{"formula": "CsCl-type YRh", "case": "-2.25% uniaxial deformation along [001], cell otherwise fixed", "xc": "PET-OMAD-S (machine-learned potential)", "remark": "without LO-TO splitting", "highest zone-center phonon frequency [cm⁻¹]": 156}
{"formula": "CdHgSeTe", "sg": "R3m", "xc": "Stillinger-Weber (force field)", "remark": "without LO-TO splitting", "highest zone-center phonon frequency [cm⁻¹]": 240}
{"formula": "PbBrI", "sg": "P3m1", "case": "biaxial ε∥ = -0.8%, (0001) plane", "xc": "rev-vdW-DF2", "remark": "without LO-TO splitting", "highest zone-center phonon frequency [cm⁻¹]": 120}
{"formula": "Ag3Cu3Al2", "sg": "R-3m", "xc": "EAM (force field)", "remark": "without LO-TO splitting", "highest zone-center phonon frequency [cm⁻¹]": 242}
{"formula": "ordered W0.5Mo0.5S2", "sg": "P-6m2", "case": "+1% uniaxial strain parallel to [11-20]", "xc": "GFN1-xTB (tight binding)", "remark": "doubtful: it relaxed to a cell whose proportions differ from the given one's by over 8%; without LO-TO splitting", "highest zone-center phonon frequency [cm⁻¹]": 442}
{"formula": "GaAl2N3", "sg": "P-3m1", "case": "+3.6% biaxial strain in the (10-10) plane", "xc": "PBEsol", "remark": "without LO-TO splitting", "highest zone-center phonon frequency [cm⁻¹]": 717}
{"formula": "TaZn2", "sg": "Fd-3m", "case": "with the lattice vectors of MgZn2", "xc": "PET-MAD-S 1.6 (machine-learned potential)", "remark": "without LO-TO splitting", "highest zone-center phonon frequency [cm⁻¹]": 284}
{"formula": "potassium lutetium sulfide", "sg": "R-3m", "xc": "PBEsol", "remark": "without LO-TO splitting", "highest zone-center phonon frequency [cm⁻¹]": 281, "lab value": "highest zone-centre phonon = 287 cm⁻¹ (single crystal, 300 K, Raman)"}
{"formula": "Pb2CaI6", "sg": "P3m1", "xc": "SevenNet-l3i5+D3(BJ) (machine-learned potential)", "remark": "without LO-TO splitting", "highest zone-center phonon frequency [cm⁻¹]": 181}
{"formula": "chalcopyrite BeGeP2", "case": "+3% uniaxial strain parallel to [001]", "xc": "PBEsol", "remark": "without LO-TO splitting", "highest zone-center phonon frequency [cm⁻¹]": 603}
{"formula": "grattarolaite (Fe3PO7)", "case": "-2.25% (0001) biaxial strain, out-of-plane dimension fixed", "xc": "PET-OMat-S (machine-learned potential)", "remark": "not the ground state; without LO-TO splitting", "highest zone-center phonon frequency [cm⁻¹]": 1059}
{"formula": "SrCaFe2Bi4", "sg": "P4mm", "xc": "SevenNet-0 (machine-learned potential)", "remark": "not the ground state; without LO-TO splitting", "highest zone-center phonon frequency [cm⁻¹]": 173}